Computed values

CrVBr4 in C2/c
functional: r2SCAN+U+rVV10
cell volume per atom: 26.0 A^3/atom

lanthanum oxide LaO2 in Pa-3
functional: PBE
D_calc: 5.62 g/cm3
formation energy with respect to competing phases: 395 meV atom⁻¹
atomization energy per atom: 5.99 eV per atom

chromium oxide CrO2 in I4/m
functional: r2SCAN
D_calc: 4.02 g/cm3
formation energy with respect to competing phases: 87 meV atom⁻¹
atomization energy per atom: 5.15 eV per atom
D(E_F): 0.31 per eV per atom
experimental value: CrO2 (P42/mnm): cohesive energy = 5.16 eV per atom; CrO2 (rutile, P42/mnm): density = 4.89 g/cm³ (X-ray density)

sodium iron chloride NaFeCl4 in P2_12_12_1
functional: r2SCAN+U+rVV10
D_calc: 2.44 g/cm3
formation energy with respect to competing phases: 12 meV atom⁻¹

K2V4O9 in P-1
functional: r2SCAN+U
formation enthalpy: -2.46 eV per atom

VO in R-3m
functional: r2SCAN+U
cell volume per atom: 10.1 A^3/atom
experimental value: VO (Fm-3m): volume = 8.74 Å³/atom (diffraction)

manganese molybdenum oxide MnMo2O7 in P6_3/m
functional: r2SCAN+U
magnetic moment: 0.00 μB per atom

lithium manganese oxide LiMnO2 in I4_1/a
functional: PBE, unrelaxed
average altermagnetic spin splitting (PBE): 0.115 eV
maximum altermagnetic spin splitting (PBE): 0.33 eV
largest PBE site magnetic moment: 3.04 μB